Simulation summary

AlInN3Y (P3m1); PBE+rVV10L; volume per atom 12.0 Å³/atom
tungsten; PBE; volume per atom 16.1 Å³/atom [measured: volume = 15.85 Å³/atom (diffraction)]
WP (I41md), +2% uniaxial strain along [100]; SevenNet-0 (machine-learned potential); volume per atom 14.6 Å³/atom [measured: unstrained WP (Pnma): volume = 14.39 Å³/atom (diffraction)]
CKO2 (Pbam); PBE; electron band mass 1.47 m0
Mn2Te3 (R-3); revTPSS; mean density of states in a window of roughly ±0.2 eV centred on EF 0.637 states/eV per atom; highest spin magnetic moment among all atomic sites 2.895 Bohr magnetons
Al3N4Sc (P-43m), at 4 GPa; PBEsol; volume per atom 11.2 Å³/atom
fcc cobalt; LDA (VWN); mean density of states in a window of roughly ±0.2 eV centred on EF 1.172 states/eV per atom; ⟨vF⟩ 3.661 10⁵ m/s; spin polarization ratio near the Fermi energy -72.05 %; highest spin magnetic moment among all atomic sites 1.640 Bohr magnetons [measured: Co (cubic close-packed (fcc), nanocrystalline, Fm-3m): ordered moment = 1.8 μB (film, 21.6 nm, for Co, 300 K, SQUID magnetometry)]
CdCs4HgTe2 (R-3m); PBE; ΔHf -0.71 eV/atom
zirconium orthosilicate (P2/c); PBE; mean distance d_avg of the 6 nearest atoms from the Si site 1.845 Å
AuTl3 (Pm-3n); PBE; ΔHf 0.06 eV/atom
B2F8LiNa (Amm2), +1% biaxial strain in the (010) plane, other dimensions held; HSE06@PBE; computed minimum direct energy gap 10.60 eV
Al8AsPSb6 (Amm2), +3.6% shear strain between [001] and [100]; r2SCAN (remark: doubtful); harmonic average of the effective mass of holes over crystal directions 0.340 m0
KO6ScTi2 (Pmm2); PBEsol; ΔHf -3.02 eV/atom
Hg2IP (R3m); SevenNet-l3i5 (machine-learned potential) (remark: doubtful: it relaxed to a cell whose proportions differ from the given one's by over 8%); single-crystal elastic constant C11 50.92 GPa; single-crystal elastic constant C12 24.62 GPa; single-crystal elastic constant C13 2.02 GPa; single-crystal elastic constant C33 3.75 GPa; single-crystal elastic constant C44 -0.04 GPa
cubic antiperovskite Ca3OSn; HSE06; computed band gap 0.41 eV
InGaAsBi (Pmm2); PBE; volume per atom 31.4 Å³/atom